r2SCAN+rVV10 predicts that Li2SrGeTe4 (I-42m, no. 121) has a volume per atom of 30 Å³ per atom.
HSE predicts that TaTeI3 (C2/c) has a volume per atom of 42 Å³ per atom.
r²SCAN predicts that Hf5Au4 (I4/mmm, no. 139) has a volume per atom of 20 Å³ per atom.
r²SCAN predicts that KB4CN3 (P-6m2, no. 187) has a volume per atom of 14 Å³ per atom.
r²SCAN predicts that Li3Ti3Ta5Ir8Si8 (Pmm2, no. 25) has a volume per atom of 15 Å³ per atom.
r2SCAN+rVV10 gives PbO (Cmcm) a volume per atom of 23 Å³ per atom. Experiment gives PbO (P4/nmm) a volume of 19.84 Å³/atom (diffraction).
r²SCAN predicts that LaSbS3 (Pna21) has a volume per atom of 26 Å³ per atom.
r²SCAN gives Ir2Ga2Si (Pbcn) a volume per atom of 15 Å³ per atom.
r2SCAN+rVV10 gives ordered Cs2Mg0.5Cd2.5TeS3 (P21, no. 4) a volume per atom of 31 Å³ per atom.
LDA gives Ga2Zr7N7 (P4/nmm, no. 129) a volume per atom of 13 Å³ per atom.
r²SCAN predicts that BiHf8Zr7O32 (Cm) has a volume per atom of 11 Å³ per atom.
r²SCAN predicts that Li7GaNb2O10 (P-1, no. 2) has a volume per atom of 9 Å³ per atom.
r²SCAN gives NaNi17CuIn36Sn5 (P1, no. 1) a volume per atom of 20 Å³ per atom.
r2SCAN+rVV10 gives Rb2ZrSb2Te6 (C2/m) a volume per atom of 38 Å³ per atom.
r²SCAN gives RbBe2ScAl6V2O18 (R-3m, no. 166) a volume per atom of 11 Å³ per atom.
r²SCAN predicts that Ni2Zn3Si (Fd-3m, no. 227) has a volume per atom of 12 Å³ per atom.
r2SCAN+rVV10 gives AsSeBr (P21/c, no. 14) a volume per atom of 29 Å³ per atom.
r²SCAN predicts that SrCuSb (P63/mmc, no. 194) has a volume per atom of 26 Å³ per atom.
r²SCAN gives CsBa7Ir12O36(O2) (R3) a volume per atom of 15 Å³ per atom.
r²SCAN gives PtTi35N36 (P4/mmm) a volume per atom of 10 Å³ per atom.
r²SCAN predicts that Y2HfS5 (C2/c, no. 15) has a volume per atom of 25 Å³ per atom. In experiments on Y2HfS5 (Pnma), the volume is 19.96 Å³/atom (diffraction).
r²SCAN predicts that SmPd2Pb (Fm-3m, no. 225) has a volume per atom of 21 Å³ per atom.
r2SCAN+rVV10 gives CuSc15Ge8Se32 (C2/m, no. 12) a volume per atom of 25 Å³ per atom.
r²SCAN predicts that σ-W2Os has a volume per atom of 15 Å³ per atom.